When ordered In$_{0.4}$Ga$_{0.2}$Al$_{0.4}$P (I-4m2) is calculated with r2SCAN+D3(BJ), the volume per atom is 22.1 Å^3/atom. When TiHf$_2$SiO$_8$ (Cmm2) is calculated with PET-OMat-S (machine-learned potential), the volume per atom is 11.0 Å^3/atom. When Ir6SiGe (I-42m) (+1.5% uniaxial strain along [001]) is calculated with r2SCAN+SOC, the volume per atom is 14.1 Å^3/atom. When AgZrTa (Cmme) is calculated with DFT-r2SCAN, the volume per atom is 19.3 Å^3/atom. We ran optPBE-vdW on BiInCdMg (Pmmm) and found that its volume per atom is 26.8 Å^3/atom. When ordered Ga$_{0.5}$Al$_{0.5}$As$_{0.5}$Sb$_{0.5}$ (Pmc2$_1$) (-0.5% biaxial strain in the (100) plane) is calculated with PET-MAD-S 1.6+D3(BJ) (machine-learned potential), the volume per atom is 25.4 Å^3/atom. When ordered In$_{0.75}$Al$_{0.25}$P (R3m) is calculated with SOGGA, the volume per atom is 23.8 Å^3/atom. In experiments on unstrained HO (P41212), the volume is 8.24 Å³/atom (diffraction). When solid hydrogen peroxide (HO) (P41212) (+1.6% biaxial strain in the (110) plane) is calculated with DFT (LDA), the volume per atom is 6.4 Å^3/atom. We ran DFT (LDA) on Ca$_6$S$_5$Se (C2/m) and found that its volume per atom is 22.3 Å^3/atom. When ordered Cd$_{0.75}$Zn$_{0.25}$Se$_{0.5}$Te$_{0.5}$ (P3m1) is calculated with DFT (LDA), the volume per atom is 28.7 Å^3/atom. When Au$_4$BP (P4/mmm) is calculated with mBEEF, the volume per atom is 16.1 Å^3/atom. When NaIBr$_6$ (R-3) is calculated with r2SCAN-L, the volume per atom is 32.6 Å^3/atom. When PtCuMoW (Pmmm) is calculated with DFT-r2SCAN, the volume per atom is 14.5 Å^3/atom. We ran DFT-PBEsol on Al5P4As (Imm2) (at 8 GPa) and found that its volume per atom is 19.3 Å^3/atom. We ran DFT (LDA) on ordered CdS$_{0.5}$Se$_{0.5}$ (I-42d) and found that its volume per atom is 25.9 Å^3/atom. We ran BEEF-vdW on Au$_2$Sb (Fm-3m) and found that its volume per atom is 24.6 Å^3/atom. When Al$_3$AuHf$_3$Si$_2$ (P-62m) is calculated with rVV10, the volume per atom is 17.3 Å^3/atom. When B$_4$PAs$_2$Sb (R3m) is calculated with DFT (LDA), the volume per atom is 13.9 Å^3/atom. We ran HSE06+D3(BJ) on ZrS$_2$ (zirconium disulfide) (R-3m) (+1% biaxial strain in the (0001) plane) and found that its volume per atom is 21.9 Å^3/atom. When NaCd2AlSe3S (Cm) is calculated with DFT-r2SCAN, the volume per atom is 26.6 Å^3/atom. When WS2 (P63/mmc) at ambient pressure is measured, the volume is 17.68 Å³/atom (diffraction). When 2H-tungsten disulfide (P6$_3$/mmc) (at 6 GPa) is calculated with PET-OMat-S+D3(BJ) (machine-learned potential), the volume per atom is 16.2 Å^3/atom. We ran DFT-r2SCAN on ordered Sc$_2$HfAl$_{0.5}$In$_{0.5}$C (I4/mmm) and found that its volume per atom is 18.2 Å^3/atom. When GeTe (Fm-3m) is measured, the volume is 26.81 Å³/atom (diffraction). When alpha-germanium telluride (R3m) is calculated with mBEEF, the volume per atom is 26.3 Å^3/atom. We ran DFT-HSE06 on MnNb$_2$Ta$_2$ (Fmmm) and found that its volume per atom is 16.4 Å^3/atom. We ran GAM on NaGeCl$_3$ (R3c) (+1.5% biaxial strain in the (0001) plane) and found that its volume per atom is 30.8 Å^3/atom. We ran PET-OMAD-S+D3(BJ) (machine-learned potential) on GaBNAs (P-6m2) (remark: doubtful: it relaxed to a cell whose proportions differ from the given one's by over 8%) and found that its volume per atom is 15.1 Å^3/atom. When CdCu$_2$SiS$_2$Te$_2$ (C2) is calculated with MACE-MPA-0 (machine-learned potential), the volume per atom is 24.1 Å^3/atom. When Hf$_3$MgN$_4$ (Pm-3m) is calculated with DFT-r2SCAN, the volume per atom is 11.3 Å^3/atom. As measured, unstrained ZnS (8-layer polytype, P63mc) has a volume of 19.71 Å³/atom (diffraction). We ran r2SCAN+D3(BJ) on 8H-zinc sulfide (P6$_3$mc) (-1.2% biaxial strain in the (10-10) plane) and found that its volume per atom is 19.0 Å^3/atom. When Sc$_3$HF$_2$Br$_3$I$_3$ (Cm) is calculated with rVV10, the volume per atom is 23.0 Å^3/atom. When unstrained InP (F-43m) is measured, the volume is 25.27 Å³/atom (diffraction). When zincblende indium phosphide (F-43m) (+2% biaxial strain in the (110) plane) is calculated with CHGNet 0.3.0 (machine-learned potential), the volume per atom is 26.8 Å^3/atom. We ran DFT (LDA) on Pt$_2$ZrSr (P4/mmm) and found that its volume per atom is 20.7 Å^3/atom.